DFT results

According to a Pourbaix diagram (r²SCAN, with tabulated energies of ions and oxides), I2O5Pb3W (space group Cmcm) has a worst-case fractional loss of atoms other than oxygen and hydrogen by dissolution or gas release in the window pH 5 to 9, 0.6 to 1 V of 67 %, a volume of O-bearing solid decomposition products relative to the original material where it is least stable (pH 5 to 9, 0.6 to 1 V) of 0.4 and a highest energy above the Pourbaix hull in the window pH 5 to 9, 0.6 V to 1 V of 0.10 eV atom⁻¹.

According to GGA-PBE, BEr2Ir6 (space group Cm) has a ρ of 17.01 g cm⁻³, an energy relative to competing phases of 32 meV atom⁻¹ and a N(E_F) of 0.77 per eV per atom.

At the HSE level, Cl6CuFeTl2 (space group Fm-3m) shows a bandgap calculated with the HSE06 hybrid functional of 1.69 eV.

At the GGA-PBE level, CrTiN2 (space group P4/mmm) shows an average volume per atom of 9 Å³/atom.

According to HSE, NaAu3Te2 (space group P-3m1) has a formation energy from the elements of -0.3 eV atom⁻¹.

According to r²SCAN, MoSb2Zr6 (space group P-62m) has a formation energy from the elements of -0.5 eV atom⁻¹.

According to HSE, CKN2Rb (space group P-3m1) has a calculated energy gap of 3.5 eV.

At the r²SCAN level, NbReSi (space group P-62m) shows an average volume per atom of 15 Å³/atom.

At the r²SCAN+rVV10 level, BaBiSnTe5Tl (space group Cmc2_1) shows a shear modulus G of 14.5 GPa and an elastic modulus of 37 GPa.

At the r²SCAN level, Fe3MnTa4 (space group P4/mmm) shows a formation energy from the elements of -0.1 eV atom⁻¹.

According to r²SCAN, Co3Mn5N (space group P4/mmm) has an average volume per atom of 11 Å³/atom.

According to GGA-PBE, Be2CsF5 (space group P321) has a ρ of 2.96 g cm⁻³ and a cohesion energy of 4.95 eV atom⁻¹.

At the r²SCAN+rVV10 level, CCe2N4 (space group P-3m1) shows a ρ of 5.52 g cm⁻³, an energy relative to competing phases of -73 meV atom⁻¹ and a cohesion energy of 6.36 eV atom⁻¹.

At the r²SCAN+U level, Al7CrO10(OH)4 (space group P1) shows a formation energy from the elements of -2.8 eV atom⁻¹.

According to DD-r²SCANH with spin-orbit coupling, I4La2Te (space group C2/m) has an energy by which the lowest direct gap exceeds the band gap with the DD-r2SCANH functional of 0.26 eV.

At the r²SCAN level, CMoW (space group Pmn2_1) shows a ρ of 13.01 g cm⁻³, a cohesion energy of 7.14 eV atom⁻¹ and a N(E_F) of 0.518 per eV per atom.

According to r²SCAN, PtRhSr (space group Imma) has a calculated energy gap of 0.0 eV.

According to HSE, GeKNi2P (space group Pnma) has a calculated energy gap of 0.0 eV.

At the GGA-PBE level, NdAsTe (space group I4/mmm) shows an average volume per atom of 27 Å³/atom.

According to GGA-PBE, CaF2 (space group I41/amd) has an average volume per atom of 19 Å³/atom. Experimentally, CaF2 (Fm-3m) has a volume of 13.59 Å³/atom (diffraction).

At the r²SCAN+rVV10 level, RbSb2 (space group C2/m) shows an energy liberated on incorporation of O2 of 5.54 eV per molecule and a first-step gravimetric O2 capacity of 6.1 %.

According to r²SCAN, Co4Si7Zr4 (space group I4/mmm) has a net magnetization of 0.0 μB/atom.

At the r²SCAN level, Ga4MgMn6Sn2 (space group P6/mmm) shows a maximum atomic magnetic moment μ_max of 3.47 μB, a μ_0M of 0.00 T, a Fermi-level spin polarization magnitude of 0.0 % and a lowest energy among non-FM spin configurations, referenced to FM of -85 meV per magnetic atom.

According to r²SCAN, Li3Ni4Zn4Ga5 (space group P-43m) has a formation energy from the elements of -0.2 eV atom⁻¹.

According to GGA-PBE, CrHO2Sr (space group Pmma) has a ρ of 5.07 g cm⁻³, an energy relative to competing phases of 22 meV atom⁻¹ and a cohesion energy of 4.65 eV atom⁻¹.

According to r²SCAN, BaO3Si (space group R-3) has an average volume per atom of 17 Å³/atom.

According to r²SCAN+U, LiFeMo2O8 (space group C2/m) has a maximum atomic magnetic moment μ_max of 4.02 μB, a μ_0M of 0.00 T and a lowest energy among non-FM spin configurations, referenced to FM of -4 meV per magnetic atom. Experimentally, LiFeMo2O8 (P-1) has an ordered moment of 4.23 μB (for Fe, 1.5 K, neutron powder diffraction).

According to HSE, As3CsFeMo2 (space group P2_1/m) has a calculated energy gap of 0.0 eV.

According to r²SCAN, Pd2Sb (space group P-62m) has a net magnetization of 0.0 μB/atom.

At the r²SCAN+U level, Li3VO4 (space group P-43n) shows a net magnetization of 0.0 μB/atom.

According to r²SCAN+rVV10, ordered Cs0.5Rb0.5Cl (space group Pmma) has a net magnetization of 0.0 μB/atom.

According to r²SCAN, Ca2MgO6Te (space group C2/m) has a net magnetization of 0.0 μB/atom.